In experiments on Ta4GaTe4Se4 (F-43m), the volume is 24.51 Å³/atom (295 K, diffraction). When Ta$_{4}$GaTe$_{4}$Se$_{4}$ in F$\bar{4}$3m is calculated with DFT-PBE, the mean atomic volume is 25.7 Å3/atom.